First-principles data

crystal; functional; unit cell dimension a [Å]; experimental value
L21 InZrPd2; vdW-DF2; 6.807; a = 6.553 Å (polycrystal, powder X-ray diffraction)